First-principles data

| crystal | space group | system | method | remark | result | measured |
|---|---|---|---|---|---|---|
| cesium manganese phosphide (CsMn₂P₂) | I4/mmm, no. 139 | under biaxial strain of -1.6% in the (001) plane | PW91 | - | DOS near E_F (about ±0.2 eV) 0.698 states/eV per atom; spin polarization P close to the Fermi level -62.61 %; maximum local spin moment 1.772 μ_B; strain energy 4.186 meV/atom; average in-plane stress (σ_xx + σ_yy)/2 (tensile > 0) -1.906 GPa | CsMn2P2 (I4/mmm): ordered moment = 2.94 μB (for Mn, at 3.5 K, by neutron diffraction, on a powder) |
| SnZnSSe | P4/mmm | - | DFT-LDA | - | DOS near E_F (about ±0.2 eV) 0.232 states/eV per atom; average Fermi velocity 8.387 10⁵ m/s | - |
| CdIn2SnO6 | P-6m2 | on the lattice of ZnIn2SnO6 | r2SCAN meta-GGA | - | DOS near E_F (about ±0.2 eV) 0.087 states/eV per atom | - |
| InAlAs2 | P-6m2 | - | TPSS | doubtful | DOS near E_F (about ±0.2 eV) 0.277 states/eV per atom | - |